Computed values

CHf6N5 (space group No. 164), +1% axial strain in the [1-100] direction / r2SCAN meta-GGA / mean atomic volume: 12 Å³ per atom
SnGeSc4Te8 (space group C222) / DFT (PBE) / mean atomic volume: 30 Å³ per atom
AlBN2 (space group No. 12), 4.5 GPa / rev-vdW-DF2 / mean atomic volume: 10 Å³ per atom
Na2NbO6Ta (space group No. 146) / DFT (PBEsol) / formation energy from the elements: -2.7 eV atom⁻¹
LaLiP2Pb (space group No. 47) / WC / density of states N(E) averaged over approximately E_F ± 0.2 eV: 0.298 states/eV per atom
SiTe6W6Zn (space group No. 174) / DFT (PBE) / ρ_calc: 9.711 g/cc / average distance from each atom to its closest neighbor: 2.839 angstrom / lattice constant a: 9.180 angstrom / c-axis lattice parameter: 4.597 angstrom / average nearest-neighbor distance at the 6-coordinate Te site: 3.029 angstrom
tungsten diselenide, nanosheet, biaxially strained in plane by -0.5% / HSE03 / calculated energy gap: 1.9 eV
trigonal cesium bismuth bromide, +3% axial strain in the [1-100] direction / DFT (PBEsol) / mean ε_trans: -0.790 %
Ho4Ni2Pt5Si2 (space group No. 55) / DFT (PBE) / mean atomic volume: 18 Å³ per atom
ordered AlSe0.5S0.5 (space group No. 187) / PET-MAD-S 1.6+D3(BJ) (machine-learned potential) / mean atomic volume: 23 Å³ per atom
alpha-SnSe (space group Pnma), +2.4% biaxial strain in the (100) plane / GW (G0W0@PBE) / calculated minimum direct band gap: 1.203 eV; vs observed: unstrained SnSe (orthorhombic (GeS-type, Pnma)): smallest direct gap 1.07 eV (single crystal, 20 K, photoreflectance)
Cd5HgS5Se (space group No. 156), 0.5 GPa / r2SCAN meta-GGA / lattice constant a: 4.187 angstrom / c-axis lattice parameter: 20.43 angstrom / ρ_calc: 5.364 g/cc / average distance from each atom to its closest neighbor: 2.551 angstrom / average nearest-neighbor distance at the 4-coordinate Hg site: 2.587 angstrom